DFT results

With HSE06@PBE, we obtain for Hf3ZrS8 (I-42m, No. 121) a theoretical direct gap Eg,dir of 2.180 eV.
Calculations on Mg2AsCl (P3m1) (+2.4% biaxial strain in the (0001) plane) with HSE06@PBE yield a theoretical direct gap Eg,dir of 2.127 eV.
With PBE+D3(BJ), we obtain for GaAlN2 (P3m1, No. 156) (+1% (0001) biaxial strain) a theoretical direct gap Eg,dir of 2.844 eV.
With HSEsol, we obtain for Pb2SnTiO6 (P4mm) a theoretical direct gap Eg,dir of 3.189 eV.
With PBE0, we obtain for Hf3TiO8 (P-43m, No. 215) a theoretical direct gap Eg,dir of 6.043 eV.
Calculations on hafnium germanate (Pmn2_1, No. 31) (-0.8% (001) biaxial strain) with PBEsol yield a theoretical direct gap Eg,dir of 4.012 eV.
Calculations on SnSi3 (P-4m2, No. 115) with GW (G₀W₀@PBEsol) yield a theoretical direct gap Eg,dir of 0.884 eV.
With r2SCANh, we obtain for hexagonal La2O3 (P-3m1) a theoretical direct gap Eg,dir of 5.215 eV. As measured, La2O3 (C-form, Ia-3) has an optical gap of 5.6 eV (film, onset of strong absorption, UV absorption edge).
Calculations on GeSi3 (R3, No. 146) with HSE06@PBE yield a theoretical direct gap Eg,dir of 1.239 eV.
Calculations on TaIrS4 (Pmn2_1, No. 31) with PBEsol yield a theoretical direct gap Eg,dir of 0.269 eV.
With LDA, we obtain for SnGe3Si2N8 (Pm, No. 6) (+3.6% (001) biaxial strain) a theoretical direct gap Eg,dir of 2.035 eV.
With HSE06, we obtain for gallium(III) antimonide (in the unit cell of AlSb) a theoretical direct gap Eg,dir of 0.609 eV. In the lab, unstrained GaSb (zincblende, F-43m) shows a band gap of 0.67 eV (300 K).
With GW (G₀W₀@PBE), we obtain for GaInB2N4 (Cm) a theoretical direct gap Eg,dir of 3.073 eV.
Calculations on GaAl3O6 (R3, No. 146) (+1.5% (0001) biaxial strain) with GW (G₀W₀@PBE) yield a theoretical direct gap Eg,dir of 7.352 eV. Experiment gives GaAl3O6 (alloy, R-3c) a band gap of 7.88 eV (film, XPS energy-loss onset).
With WC, we obtain for Cd3Mg4O7 (Imm2, No. 44) (+1% uniaxial strain parallel to [010]) a theoretical direct gap Eg,dir of 1.122 eV.
Calculations on Rb2Pd3Se4 (Fddd, No. 70) with HSE06 yield a theoretical direct gap Eg,dir of 2.027 eV.
Calculations on aluminum orthotantalate (Cmc2_1, No. 36) with HSE03 yield a theoretical direct gap Eg,dir of 4.580 eV.
With GW (G₀W₀@PBEsol), we obtain for InAlSb2 (R3m, No. 160) (pressurized to 8 GPa) a theoretical direct gap Eg,dir of 1.656 eV.
With LDA, we obtain for BaSr2Sn3O6 (C2) (-1.2% biaxial strain in the (001) plane) (remark: doubtful: the gap is so narrow that the bands may be crossed or inverted) a theoretical direct gap Eg,dir of 0.056 eV.
Calculations on LiVS3 (R3c) (on the lattice of LiNbS3) with PBEsol yield a theoretical direct gap Eg,dir of 0.813 eV.
With PBE, we obtain for GeSn5N8 (F-43m, No. 216) a theoretical direct gap Eg,dir of 0.433 eV.
With PBEsol, we obtain for MgZn2O3 (Cm, No. 8) (-1.2% (100) biaxial strain) a theoretical direct gap Eg,dir of 1.489 eV. When MgZn2O3 (alloy, P63mc) is measured, the band gap is 3.99 eV (film, optical transmission).
With HSE06, we obtain for Zn4Se3S (P-43m, No. 215) a theoretical direct gap Eg,dir of 2.673 eV.
Calculations on zinc-blende SiGe (-2.25% (001) biaxial strain) with GW (G₀W₀@PBE) yield a theoretical direct gap Eg,dir of 2.663 eV.
With HSE06, we obtain for rhombohedral bismuth iron oxide (+1.5% (0001) biaxial strain) a theoretical direct gap Eg,dir of 3.321 eV and a max. atomic spin moment ms of 4.116 μB. Measurements on unstrained BiFeO3 (R3c) find an ordered moment of 3.8 μB (for Fe, approximate).
Calculations on wurtzite zinc telluride with HSE03 yield a theoretical direct gap Eg,dir of 2.095 eV. Measurements on ZnTe (P63mc) find a band gap of 2.3 eV (nanostructure, micro-photoluminescence of single nanowires at room temperature).
Calculations on Sn2BiNbO6 (Pmm2) with HSE06@PBE yield a theoretical direct gap Eg,dir of 2.656 eV.
With LAK, we obtain for In3GaAs4 (R3m, No. 160) (-0.8% (0001) biaxial strain) a theoretical direct gap Eg,dir of 0.422 eV. Experiment gives unstrained In3GaAs4 (alloy, F-43m) a band gap of 0.57 eV (13 K, photoluminescence).
Calculations on BaSrHf2O6 (Cmmm, No. 65) (-1.5% uniaxial strain parallel to [100]) with HSE06@PBE yield a theoretical direct gap Eg,dir of 5.585 eV.
Calculations on KH2PO3S (Cm, No. 8) with HSE06@PBE yield a theoretical direct gap Eg,dir of 6.055 eV.
Calculations on GaB5N4P2 (Amm2, No. 38) with HSE06@PBE yield a theoretical direct gap Eg,dir of 1.288 eV.
With GLLB-SC, we obtain for B8N7P (Fmm2, No. 42) a theoretical direct gap Eg,dir of 4.151 eV.